r2SCAN meta-GGA run on Y5Nb2O12 [P-1, no. 2] finished: volume = 13.4 Å³ per atom
r2SCAN meta-GGA run on η-AuSn4 [Ccce, no. 68] finished: volume = 25.5 Å³ per atom [experiment: AuSn4 (Aea2): volume = 24.84 Å³/atom (diffraction)]
r2SCAN meta-GGA run on LiGdZn2Ge2 [P-3m1, no. 164] finished: volume = 17.8 Å³ per atom
r²SCAN+U run on Y4NiMn3O12 [P-1] finished: volume = 11.1 Å³ per atom
r2SCAN meta-GGA run on CaPdF4 [I4/mcm, no. 140] finished: volume = 13.4 Å³ per atom
r2SCAN meta-GGA run on CaLaNi [Cmcm, no. 63] finished: volume = 29.5 Å³ per atom
r2SCAN meta-GGA run on Sc23ReSe24S24 [P1, no. 1] finished: volume = 21.4 Å³ per atom
r²SCAN+rVV10 run on W3TeO12 [P1, no. 1] finished: volume = 12.2 Å³ per atom
r²SCANh run on Be16Si15CAs16P16 [P1, no. 1] finished: volume = 17.4 Å³ per atom
r²SCAN+rVV10 run on KLiSe [P4/nmm, no. 129] finished: volume = 23.9 Å³ per atom [experiment: volume = 24.62 Å³/atom (diffraction)]
r²SCAN+U run on LaMnSbO6 [P312] finished: volume = 13.2 Å³ per atom
r2SCAN meta-GGA run on CeScSi [I4/mmm, no. 139] finished: volume = 24.7 Å³ per atom [experiment: volume = 24.26 Å³/atom (diffraction)]
r2SCAN meta-GGA run on BaTiTeO6 [P-31c, no. 163] finished: volume = 15.1 Å³ per atom
r²SCAN+U run on magnetoplumbite-type LaFe12O19 finished: volume = 10.8 Å³ per atom
HSE06 hybrid DFT run on Bi2WO6 [Aea2] finished: volume = 14.1 Å³ per atom [experiment: Bi2WO6 (Pca21): volume = 13.55 Å³/atom (diffraction)]
r²SCAN+rVV10 run on Ho5BeS4 [I4/m, no. 87] finished: volume = 20.6 Å³ per atom
r2SCAN meta-GGA run on Yb2O3 [Ia-3] finished: volume = 14.1 Å³ per atom [experiment: volume = 14.18 Å³/atom (diffraction)]
rev-vdW-DF2 run on TlBiO3 [Pnma, no. 62] finished: volume = 15.0 Å³ per atom
r2SCAN meta-GGA run on In3Al [R-3m, no. 166] finished: volume = 24.0 Å³ per atom
r2SCAN meta-GGA run on Co3Ge5Si [C2/m, no. 12] finished: volume = 16.2 Å³ per atom
GGA-PBEsol run on Sr2CuInO3S [P4/nmm, no. 129] finished: volume = 15.9 Å³ per atom
r2SCAN meta-GGA run on Sr24TaV15O64 [R3m, no. 160] finished: volume = 14.2 Å³ per atom
r2SCAN meta-GGA run on Th2Mo2C3 [C2/m] finished: volume = 16.0 Å³ per atom
r2SCAN meta-GGA run on BaGa2B2O7 [Cmcm, no. 63] finished: volume = 12.4 Å³ per atom [experiment: volume = 12.36 Å³/atom (diffraction)]
r2SCAN meta-GGA run on Ti5GeSb2 [I4/mcm, no. 140] finished: volume = 17.5 Å³ per atom
r2SCAN meta-GGA run on LaPd5Sn3 [Cmcm, no. 63] finished: volume = 20.9 Å³ per atom
r²SCAN+rVV10 run on Hg3TeS2 [C2, no. 5] finished: volume = 26.4 Å³ per atom
r2SCAN meta-GGA run on ullmannite (NiSbS) finished: volume = 17.4 Å³ per atom [experiment: volume = 17.41 Å³/atom (diffraction)]
r2SCAN meta-GGA run on PbLa24Ti11O60 [Pm] finished: volume = 15.6 Å³ per atom
r2SCAN meta-GGA run on MgPd4Au4 [I4/mmm] finished: volume = 16.1 Å³ per atom
r2SCAN meta-GGA run on Rh3Cu2Sb [P-3m1, no. 164] finished: volume = 14.0 Å³ per atom
r2SCAN meta-GGA run on NiGa7Si8O28 [P1, no. 1] finished: volume = 11.0 Å³ per atom